## trigonal BGa2N4Sc (space group P3m1)
GW (G₀W₀@PBE) results
calculated smallest direct gap: 3.554 eV

## NaCl-type CsF
GW (G₀W₀@PBE) results
calculated smallest direct gap: 8.615 eV

## wurtzite CuI, +3% strain along [0001], no Poisson relaxation
PBEsol0 results
calculated smallest direct gap: 2.370 eV
expt.: unstrained CuI (zincblende, F-43m): band gap = 3.1 eV

## cubic Ge2O6ScTa (space group Fm-3m)
r²SCAN results
calculated smallest direct gap: 1.912 eV

## rhombohedral BiKLi6O6 (space group R-3m), +0.5% uniaxial strain parallel to [1-100]
PBE+D4 results
calculated smallest direct gap: 1.450 eV

## monoclinic Ge3O8Si (space group C2)
HSE06@PBE results
calculated smallest direct gap: 5.479 eV

## trigonal Al4As5Ga2P (space group P3m1), applied [0001]–[1-100] shear of +3.6%
HSE06@PBE results
calculated smallest direct gap: 1.776 eV

## trigonal GeSi (space group P3m1)
PBEsol results
calculated smallest direct gap: 0.727 eV

## wurtzite AlSb (space group P63mc), under biaxial strain of +1% in the (10-10) plane
PBE results
calculated smallest direct gap: 0.911 eV
expt.: unstrained AlSb (zincblende, F-43m): smallest direct gap = 2.3 eV (295 K, critical point E0, electroreflectance)

## monoclinic Ge5Si7 (space group Cm), under biaxial strain of -0.5% in the (001) plane
HSE06@PBE results
calculated smallest direct gap: 1.267 eV

## orthorhombic In2O4Zn (space group Pnma), P = 6 GPa
HSE06@PBE results
calculated smallest direct gap: 2.254 eV

## tetragonal MoO6W (space group P4mm), P = 4.5 GPa
PBE0@PBE results
calculated smallest direct gap: 2.437 eV

## trigonal N2SiZn (space group P3m1), P = 4.5 GPa
AM05 results
calculated smallest direct gap: 0.953 eV

## B3 ClLi
B3LYP results
calculated smallest direct gap: 7.772 eV
expt.: ClLi (rock salt, Fm-3m): band gap = 9.4 eV (mostly low-temperature values)

## zinc-blende ZnS (space group F-43m), +3% biaxial strain in the (001) plane
HSE06@PBE results
calculated smallest direct gap: 3.132 eV
expt.: unstrained ZnS (β, F-43m): band gap = 3.54 eV (300 K)

## orthorhombic Al4PSb3 (space group Pmm2), under biaxial strain of -1% in the (001) plane
PBE0 results
calculated smallest direct gap: 1.995 eV

## monoclinic Al2N4ZnZr (space group Pm), P = 3 GPa
HSE06@PBE results
calculated smallest direct gap: 3.896 eV

## B1 NY
r²SCAN+SOC results
calculated smallest direct gap: 0.959 eV
expt.: smallest direct gap = 1.45 eV (powder, optical absorption edge)

## 4H-CSi, under biaxial strain of +4.5% in the (0001) plane, other dimensions fixed
HSE06@PBE results
calculated smallest direct gap: 4.106 eV
expt.: unstrained CSi (3C, F-43m): smallest direct gap = 6.0 eV (298 K)

## trigonal AlGaN2 (space group P3m1), under biaxial strain of +1.6% in the (0001) plane
PBEsol results
calculated smallest direct gap: 2.507 eV

## rhombohedral O6SiTiZn2 (space group R3)
TASK results
calculated smallest direct gap: 3.499 eV

## tetragonal Ga3P2Sb (space group I-4m2)
HSE06@PBE results
calculated smallest direct gap: 1.232 eV
expt.: Ga3P2Sb (alloy, F-43m): band gap = 1.7 eV (film, spectroscopic ellipsometry)

## rhombohedral Al5As3P2 (space group R3m)
WC results
calculated smallest direct gap: 2.042 eV

## orthorhombic GaO6Y3 (space group Cmc21), +0.5% uniaxial strain parallel to [001]
PBE0@PBE results
calculated smallest direct gap: 6.410 eV
expt.: unstrained GaO6Y3 (Cmc21): band gap = 5.49 eV (powder, UV-visible absorption)